compound  system  theory  atomic volume [Å^3/atom]  experimental value
B20 nickel monosilicide  -3% biaxial strain in the (001) plane  r²SCAN  11  unstrained NiSi (Pnma): volume = 12.15 Å³/atom (diffraction)